First-principles data

vdW-DF-cx run on CSi7 (space group Amm2), shear strain of +2.25% between the [100] and [001] directions finished: calculated energy band gap = 0.0 eV
RS-DDH run on AlAsSeSi (space group P3m1) finished: calculated energy band gap = 1.5 eV
GFN1-xTB (tight binding) run on h-boron nitride finished: calculated energy band gap = 4.0 eV; vs experiment: band gap 6.0 eV (hexagonal (α-BN), approximate)
HSE06 hybrid DFT run on BeHPSr (space group P3m1), cell parameters taken from CaBePH finished: calculated energy band gap = 1.9 eV
rSCAN run on H2SSr2 (space group P-3m1), cell parameters taken from Ba2SH2 finished: calculated energy band gap = 2.4 eV
DFT (PBEsol) run on MgZnSSe (space group P-4m2), +3% biaxial strain in the (001) plane, other dimensions held finished: calculated energy band gap = 1.8 eV
PBEsol+DMFT run on IrNiSn4 (space group P4/mmm) finished: calculated energy band gap = 0.0 eV
DSH run on LaBrClI (space group Pm), +3.38% shear strain between [100] and [010] finished: calculated energy band gap = 4.8 eV
evGW@r2SCAN run on I6KLaTl2 (space group R3) finished: calculated energy band gap = 5.6 eV
HSE06+D3(BJ) run on ReSSe (space group P3m1) finished: calculated energy band gap = 0.0 eV; vs experiment: ReSSe (alloy, P-1): optical gap 1.39 eV (exciton peak in optical absorption)
HSE06 hybrid DFT run on beryllium peroxide (space group Pa-3) finished: calculated energy band gap = 6.8 eV
r2SCAN meta-GGA run on copper(I) dicyanamide (space group Cmcm), biaxial ε∥ = +1%, (010) plane finished: calculated energy band gap = 2.7 eV
HSE06 hybrid DFT run on LaLuS3 (space group Cmcm) finished: calculated energy band gap = 1.5 eV
LDA (VWN) run on W4Ru (space group I4/mmm) finished: calculated energy band gap = 0.0 eV
DFT (PBEsol) run on Ba2Cu2SSeTe (space group Cm) finished: calculated energy band gap = 0.8 eV
r2SCANh run on CsLi2Sb (space group R-3m) finished: calculated energy band gap = 1.4 eV
HSE06 hybrid DFT run on BIn2LaRh2 (space group P4/mmm), cell parameters taken from LaCo2In2B finished: calculated energy band gap = 0.0 eV
HSE06 hybrid DFT run on TiSTe (space group P-3m1), -1.5% biaxial strain in the (0001) plane finished: calculated energy band gap = 0.0 eV
DFT (PBEsol) run on Ga8SbP7 (space group F-43m) finished: calculated energy band gap = 0.8 eV
r2SCAN meta-GGA run on MoAs (space group P4/nmm) finished: calculated energy band gap = 0.0 eV
rVV10 run on Mo3Se7TaTe (space group P3m1) finished: calculated energy band gap = 0.0 eV
HISS run on PdCd2Ga (space group Fmmm), on the lattice of PdAu2Ga finished: calculated energy band gap = 0.0 eV
HISS+SOC run on AgAs4Ba4Li3 (space group Imm2), cell parameters taken from Ba4Li3AgP4 finished: calculated energy band gap = 1.4 eV
DD-r2SCANH+SOC run on BeCd2Te3 (space group P3m1), biaxially strained by +2.4% in the (0001) plane, cell otherwise fixed finished: calculated energy band gap = 1.9 eV
r2SCAN meta-GGA run on Li6NP (space group P-3m1), (2+2) SL finished: calculated energy band gap = 0.9 eV
LDA (VWN) run on anatase TiO2 (space group I41/amd), +2% biaxial strain in the (100) plane finished: calculated energy band gap = 2.1 eV; vs experiment: unstrained TiO2 (anatase, I41/amd): band gap 3.14 eV (powder, single-beam photoacoustic spectroscopy)
PBEsol+SOC run on CoFe5 (space group P-62m) finished: calculated energy band gap = 0.0 eV
HSE06+D3 run on BiSiTe3 (space group P-31m) finished: calculated energy band gap = 1.3 eV; vs experiment: BiSiTe3 (R-3): band gap 0.25 eV (infrared absorption edge)
HSE06 hybrid DFT run on AuCuCoSn (space group P3m1) finished: calculated energy band gap = 0.0 eV
HSE12s run on ZrCu2Ga (space group P4/mmm) finished: calculated energy band gap = 0.0 eV
DFT-LDA run on ScSnTe (space group P4/nmm), under 1 GPa finished: calculated energy band gap = 0.0 eV
r2SCAN+SOC run on NaYRuH6 (space group F-43m) finished: calculated energy band gap = 2.9 eV